Calculated properties

r2SCAN+D3(BJ) predicts that BiCu2SbTe4 [#11] (remark: doubtful: it includes the strain energy of another functional's geometry) has a ΔEf of -0.10 eV atom⁻¹.
WC predicts that 2H-SiC (-1.5% uniaxial strain along [0001]) (remark: without LO-TO splitting) has a highest phonon wavenumber at q = 0 (without LO–TO splitting) of 847 cm-1. In experiments on unstrained SiC (3-layer polytype, F-43m), the highest zone-centre phonon is 795 cm⁻¹ (Raman).
DFT-PBEsol gives CuCo [#187] (+0.8% uniaxial strain along [11-20]) a unit cell dimension a of 2.455 Å, a cell length c of 4.157 Å, a volumetric mass density of 9.319 g/cm3, a mean nearest-neighbour distance of 2.455 Å, a smallest first-neighbour distance of cobalt of 2.455 Å and a maximum distance from Co to its first-shell neighbors of 2.523 Å.
TPSS gives cubic SnSrO3 [#221] (+2% uniaxial strain along [111]) (remark: doubtful) a hole conductivity effective mass (directional harmonic mean) of 1.012 m₀.
DFT (r2SCAN) predicts that FeOF [#31] (-2.4% biaxial strain in the (001) plane) has a calculated electronic band gap of 1.66 eV.
PET-OMat-S (machine-learned potential) predicts that ZrF [#225] (at 10 GPa) has a volume of 13.4 Å^3/atom.
DFT-PBEsol predicts that NbBiK2O6 [#25] has a volume of 13.8 Å^3/atom.
PET-OMat-S (machine-learned potential) predicts that Al2PAs [#160] (+2.4% biaxial strain in the (0001) plane) has a volume of 23.0 Å^3/atom.